* Nb2MnFeIr2Al2 (No. 115), under biaxial strain of -0.75% in the (001) plane: HSE density of electronic states g(E) within roughly 0.2 eV on either side of the Fermi level 0.121 states/eV per atom, DOS spin polarization near E_F 86.83 %, maximum spin magnetic moment on a single atom 1.880 μB
* Sc3CoPt2 (P4/mmm): SCAN density of electronic states g(E) within roughly 0.2 eV on either side of the Fermi level 0.388 states/eV per atom, DOS spin polarization near E_F 29.57 %, maximum spin magnetic moment on a single atom 1.406 μB
* Sr2AgCd (P21/m): r²SCAN density of electronic states g(E) within roughly 0.2 eV on either side of the Fermi level 0.741 states/eV per atom, Voigt–Reuss–Hill shear modulus 11.15 GPa, modulus of elasticity (Hill average) 29.41 GPa, Voigt-Reuss-Hill Poisson ratio ν_VRH 0.319, longitudinal sound speed in the polycrystalline material 2.938 km/s, shear sound speed (polycrystalline) 1.514 km/s
* TiMoAs (No. 189): r²SCAN density of electronic states g(E) within roughly 0.2 eV on either side of the Fermi level 0.369 states/eV per atom
* CrFe (No. 51): mBEEF (remark: doubtful) density of electronic states g(E) within roughly 0.2 eV on either side of the Fermi level 1.036 states/eV per atom, avg. Fermi velocity v_F 3.014 10⁵ m/s, DOS spin polarization near E_F 5.32 %, maximum spin magnetic moment on a single atom 2.298 μB
* cubic perovskite strontium ferrate(IV) (No. 221): WC density of electronic states g(E) within roughly 0.2 eV on either side of the Fermi level 0.214 states/eV per atom, DOS spin polarization near E_F -23.95 %, maximum spin magnetic moment on a single atom 2.895 μB; vs observed: ordered moment = 2.96 μB (cubic perovskite, single crystal, for Fe, 2 K, single-crystal neutron diffraction)
* Mn4FePtNi4 (No. 83): r2SCAN+rVV10 density of electronic states g(E) within roughly 0.2 eV on either side of the Fermi level 0.349 states/eV per atom, DOS spin polarization near E_F -10.73 %, maximum spin magnetic moment on a single atom 3.859 μB, orbital part of the moment on the most strongly magnetic element 0.011 μB
* Ca2CoZnO6 (C2/m): r²SCAN density of electronic states g(E) within roughly 0.2 eV on either side of the Fermi level 0.458 states/eV per atom, DOS spin polarization near E_F -96.64 %, maximum spin magnetic moment on a single atom 1.699 μB
* CsCl-type rhodium aluminide: HSE density of electronic states g(E) within roughly 0.2 eV on either side of the Fermi level 0.168 states/eV per atom, avg. Fermi velocity v_F 8.432 10⁵ m/s
* Ba5AuZn4 (No. 123), +1.5% uniaxial deformation along [100]: BEEF-vdW density of electronic states g(E) within roughly 0.2 eV on either side of the Fermi level 0.929 states/eV per atom
* HfIr5Al4 (No. 123), +0.75% uniaxial deformation along [001]: HSE density of electronic states g(E) within roughly 0.2 eV on either side of the Fermi level 0.121 states/eV per atom
* Mn2MoN (No. 160): GGA-PBEsol density of electronic states g(E) within roughly 0.2 eV on either side of the Fermi level 1.031 states/eV per atom, avg. Fermi velocity v_F 2.574 10⁵ m/s, DOS spin polarization near E_F -7.67 %, maximum spin magnetic moment on a single atom 1.010 μB
* MgZr4N5 (No. 87): DFT-LDA density of electronic states g(E) within roughly 0.2 eV on either side of the Fermi level 0.222 states/eV per atom
* Ni3AgSb2Bi (No. 8), +0.75% uniaxial deformation along [001]: GGA-PBEsol density of electronic states g(E) within roughly 0.2 eV on either side of the Fermi level 0.458 states/eV per atom, elastic strain energy 0.365 meV atom⁻¹, longitudinal stress in uniaxial tension (+) or compression (−) 0.795 GPa
* Mo4Co3Pt3 (No. 156), keeping the Mo4Co3Ni3 lattice: r²SCAN density of electronic states g(E) within roughly 0.2 eV on either side of the Fermi level 0.767 states/eV per atom, DOS spin polarization near E_F -21.66 %, maximum spin magnetic moment on a single atom 1.970 μB
* Ga5NAs3Sb (No. 8), keeping the In5NAs3Sb lattice: HSE (remark: doubtful: a control may not isolate what it is meant to, or may not be quite as described) density of electronic states g(E) within roughly 0.2 eV on either side of the Fermi level 0.105 states/eV per atom
* Ti2TaCu3 (No. 65), keeping the Ti2TaAl3 lattice: r²SCAN density of electronic states g(E) within roughly 0.2 eV on either side of the Fermi level 1.026 states/eV per atom
* Ti2Mo2C3 (No. 160): GGA-PBEsol density of electronic states g(E) within roughly 0.2 eV on either side of the Fermi level 0.591 states/eV per atom
* ZrV5 (No. 65): DFT-LDA density of electronic states g(E) within roughly 0.2 eV on either side of the Fermi level 1.725 states/eV per atom
* Au2SnSb (No. 123): GGA-PBEsol density of electronic states g(E) within roughly 0.2 eV on either side of the Fermi level 0.436 states/eV per atom, avg. Fermi velocity v_F 11.56 10⁵ m/s
* PtPdNi2SiGe3 (No. 6), -2.4% uniaxial deformation along [001]: r²SCAN density of electronic states g(E) within roughly 0.2 eV on either side of the Fermi level 0.291 states/eV per atom, elastic strain energy 4.024 meV atom⁻¹, longitudinal stress in uniaxial tension (+) or compression (−) -3.627 GPa
* Zr4Co4AlGa (No. 12): GGA-PBEsol density of electronic states g(E) within roughly 0.2 eV on either side of the Fermi level 0.990 states/eV per atom
* Ru2NiAl2 (No. 107), +2.4% uniaxial deformation along [001]: vdW-DF3-opt2 density of electronic states g(E) within roughly 0.2 eV on either side of the Fermi level 1.124 states/eV per atom
* Pt6Cu2Zn (No. 69): HSE12s density of electronic states g(E) within roughly 0.2 eV on either side of the Fermi level 0.453 states/eV per atom